When Sc(BH4)H2 (space group P-3) is calculated with DFT-PBE, the volume is 8.9 Å³ per atom.
When MgPuO2(OH)4·2H2O (space group P-1) is calculated with r2SCAN+rVV10, the volume is 8.8 Å³ per atom.
We ran DFT-r2SCAN on monoclinic CoLiO2 (space group C2/m, #12) and found that its volume is 7.9 Å³ per atom. Experiment gives CoLiO2 (R-3m) a volume of 8.04 Å³/atom (298 K, diffraction).
When LaOs2Ir4B2 (space group I4/mmm) is calculated with DFT-PBE, the volume is 15.0 Å³ per atom.